Computed values

Ni-Al compound NiAl, (110) thin film, thickness of about 8 Å, with substitution of the outermost Al by Ge
functional: PBEsol
avg. NN distance rNN: 2.458 Å
thickness d from the bottommost to the topmost atom: 6.319 Å
nearest-neighbor distance between a substituted site and the rest of the film: 2.489 Å

MoP [P-6m2], (11-20) surface, 9.7 Å film
functional: WC
remark: doubtful: it includes the strain energy of another functional's geometry
specific surface energy: 2.7 J m⁻²

SnBiSbSe4 [R3m], neutral Sn vacancy, 28-atom cell, from the pure elements
functional: PET-MAD-S 1.6 (machine-learned potential)
remark: doubtful: it includes the strain energy of another functional's geometry
energy of formation: 1.6 eV

Sc2Ta2GaAs (scandium tantalum gallium arsenide) [F222], (110)-oriented surface, 11.4 Å slab
functional: r²SCAN
DOS within ~0.2 eV of EF: 0.508 states/eV per atom

pyrite-type PdSb2 (001), 9.8 Å slab
functional: SevenNet-0 (machine-learned potential)
specific surface energy: 0.3 J m⁻²

Hf2ZrC3 (hafnium zirconium carbide) [P-3m1], (10-10)-oriented surface, 11.4 Å slab
functional: PBE
DOS within ~0.2 eV of EF: 0.502 states/eV per atom

honeycomb IrNa2O3, neutral missing Na atom (site 3 of 3), 36-atom simulation cell
functional: PBEsol
mean outward relaxation of the nearest neighbours around the defect: 0.046 Å
largest host-atom relaxation distance: 0.107 Å

ordered InP0.5Sb0.5 [R-3m]
functional: PBE
cell volume per atom: 25 Å³/atom

Pt2GeSi [P21/m], Zn substituting for Pt (site 2 of 2), 6.25% Zn
functional: PBEsol
lattice parameter a: 5.617 Å
b: 3.674 Å
c-axis lattice parameter: 6.049 Å
mean distance between the dopant and its 10 nearest neighbours: 2.723 Å
relative change in volume per atom: 0.300 %

Ni-Ag-Cu-Sn compound Ni3AgCu2Sn2 [Cmmm]
functional: PW91
DOS within ~0.4 eV of EF: 0.510 states/eV per atom

Sb2SeTe2, neutral missing Te atom in a sheet, 35-atom simulation cell
functional: PBEsol
remark: doubtful
ionization energy: 4.6 eV

MoPt2-type VPt2 [Immm], (010) surface, 7.6 Å film
functional: r²SCAN
remark: doubtful: it includes the strain energy of another functional's geometry
specific surface energy: 2.9 J m⁻²

hcp Ir [P63/mmc], (10-10) surface, 7.1 Å film
functional: WC
calculated energy band gap: 0.0 eV
experiment: bulk Ir (Fm-3m): band gap = 0 eV (a metal, no gap)

TiPtSi (titanium platinum silicide) [Pnma], Al dopant on a Si site, 1 of 8 replaced
functional: optB88-vdW
remark: doubtful: it includes the strain energy of another functional's geometry
ΔE_sub: 0.3 eV

PbTiSrBaO6 [Cm]
functional: revPBE
cell volume per atom: 15 Å³/atom

ZrTiPt2Si2 [Pmn21], Sn substituting for Si (next to 4 Pt, 3 Ti and 2 Zr), 1 in 8
functional: PBE
remark: doubtful: it includes the strain energy of another functional's geometry
ΔE_sub: 2.0 eV

Si3CGe2 [P3m1], neutral interstitial F atom, 24-atom simulation cell
functional: PBEsol
DOS within ~0.4 eV of EF: 0.194 states/eV per atom

3R-InSe, two-dimensional crystal, 1L nanosheet
functional: rev-vdW-DF2
calculated energy band gap: 1.5 eV
experiment: InSe (rhombohedral gamma, R3m): band gap = 1.34 eV (few layers, 12 nm, photoluminescence)

KLiTe (potassium lithium telluride) [P4/nmm], Ni dopant on a Li site, +1.5% biaxial strain in the (001) plane, 1/8 doping
functional: PBEsol
lattice parameter a: 4.849 Å
c-axis lattice parameter: 7.452 Å
mean distance between the dopant and its 4 nearest neighbours: 2.703 Å
relative change in volume per atom: -1.311 %

wulfenite (MoPbO4) [I41/a], neutral missing Pb atom, 24-atom simulation cell
functional: HSE03
calculated max. energy gap near EF: 1.982 eV
calculated HOMO-LUMO gap: 1.242 eV

ordered Zr0.75Ti0.25C [Pm-3m], neutral missing Zr atom, 32 atoms per supercell, pure elements as reference
functional: LDA
remark: doubtful: it includes the strain energy of another functional's geometry
energy of formation: 9.8 eV

ordered Mg0.5Zn0.5O (11-20) [P3m1], 6.5 Å slab
functional: PBEsol
ionization energy: 5.7 eV

Zr3Si3N8 [R3], neutral missing Si atom, 28 atoms per supercell, pure elements as reference
functional: PBE
remark: doubtful: it includes the strain energy of another functional's geometry
energy of formation: 6.3 eV

ordered Si0.625Ge0.375 [P-43m]
functional: PET-OMat-S (machine-learned potential)
maximum phonon frequency at Γ (simulation cell): 456.3 cm^-1
alloy formation energy referenced to the Fd-3m phases of germanium and silicon: 21.33 meV atom⁻¹